DFT results

Mg₂LaPN₄ (No. 121) | r2SCAN | calculated energy band gap 3.1 eV
Ir₇Mg₄As₆ (No. 229) | r2SCAN | calculated energy band gap 0.0 eV
Cs₃Se₂H (No. 14) | HSE06 | calculated energy band gap 2.8 eV
Zn₂CdMgTe₄ (No. 82) | HSE06 | calculated energy band gap 2.2 eV
In₂MgGeO₆ (No. 146) | r2SCAN | calculated energy band gap 2.8 eV
orthorhombic CaTiO3 (Pnma) | PBE0 | calculated energy band gap 4.7 eV [observed: band gap = 3.5 eV (orthorhombic perovskite)]
Ga₄NiHo (No. 63) | r2SCAN (remark: 4f levels left out) | calculated energy band gap 0.0 eV
wurtz-stannite HgCu₂SiS₄ | DD-r2SCANH with spin-orbit coupling | calculated energy band gap 1.6 eV
MgCa₂Li₄Si₂N₆ (No. 12) | r2SCAN+rVV10 | calculated energy band gap 3.8 eV
Bi₂SnAl₄Te (No. 121) | an optimally tuned hybrid with spin-orbit coupling | calculated energy band gap 0.7 eV
Ba₂Zn₂P₂O₁₁Te (No. 14) | HSE06 | calculated energy band gap 5.6 eV
HfCs₂O₃ (No. 63) | HSE06 | calculated energy band gap 5.4 eV
Al₈In₃VSb₁₂ (No. 1) | r2SCAN+rVV10 | calculated energy band gap 1.0 eV
Zr3SnO8 (P-43m) | DD-r2SCANH with spin-orbit coupling | calculated energy band gap 6.4 eV
HgPb₂O₂I₂ (No. 12) | HSE06 | calculated energy band gap 2.7 eV
shcherbinaite (vanadium(V) oxide) | HSE06 | calculated energy band gap 3.3 eV [observed: optical gap = 2.2 eV (orthorhombic, single crystal, optical absorption edge)]